Simulation summary

With r2SCAN+U+rVV10, we obtain for Mn₄(As₃O₆)(OH)₅ (space group P1̄) a crystallographic density D_x of 3.77 g/cm^3 and an energy relative to competing phases of -2 meV atom⁻¹.

With HSE06, we obtain for Hg₂CdZnSe₄ (mercury cadmium zinc selenide) (space group I4̄) a calculated VBM–CBM gap of 0.8 eV.

Calculations on ThCr2Si2-type SrCo2Si2 (space group I4/mmm) with PBEsol yield a total magnetic moment per atom of 0.0 Bohr magnetons per atom.

With r2SCAN+U+rVV10, we obtain for a neutral V_{O} center in Bi₂CoO₃(SO₄) (space group Pbcm) a change in net magnetic moment per vacancy of 0.00 Bohr magnetons.

Calculations on a (211) slab of gadolinium hafnate (space group Fd3̄m) (against: SiC) with band alignment (HSE06, as a correction to r2SCAN) (remark: a learned potential puts a cut that couldn't be used 0.49 J/m² lower) yield a HSE06 conduction band offset relative to cubic SiC of 2.72 eV, an E_v(cubic SiC) − E_v at the HSE06 level of 0.06 eV and a minimum band offset relative to cubic SiC at the most stable surface (HSE06) of 0.06 eV.

Calculations on a (011) slab of BeZn₅P₄ (beryllium zinc phosphide) (space group Pmmn) with r2SCAN yield a surface energy of 0.4 J m⁻².

With r2SCAN+rVV10, we obtain for a (221̄) slab of Li₉MgIrPd₇In₆ (space group P2) a surface energy of 1.1 J m⁻².

With r2SCAN, we obtain for the (103) surface of Nb3Cu (space group P4/nmm) a surface energy of 2.3 J m⁻².

Calculations on KTlZrF₈ (potassium thallium zirconium fluoride) (space group C2/c) with HSE06 yield a calculated VBM–CBM gap of 5.4 eV.

With r2SCAN, we obtain for YNb₂Pd₉ intermetallic (space group I4/mmm) a surface energy for the energetically favored orientation and termination of 1.53 J m⁻², a work function of the most stable termination of the lowest-energy surface of 4.41 eV and a Pd fraction of the lowest-energy surface in top view of 96 %.

In the lab, MoS2 (P63/mmc) shows a volume of 17.86 Å³/atom (diffraction). With vdW-DF-cx, we obtain for molybdenite (moly disulfide) (space group P6₃/mmc) an average volume per atom of 18 Å3/atom.

Experimentally, CeTi2O6 (C2/m) has a formation enthalpy of -2949 kJ/mol (298 K, oxide melt drop solution calorimetry). Calculations on CeTi₂O₆ (cerium titanium oxide) (space group C2/m) with r2SCAN yield an enthalpy of formation of -3.5 eV per atom.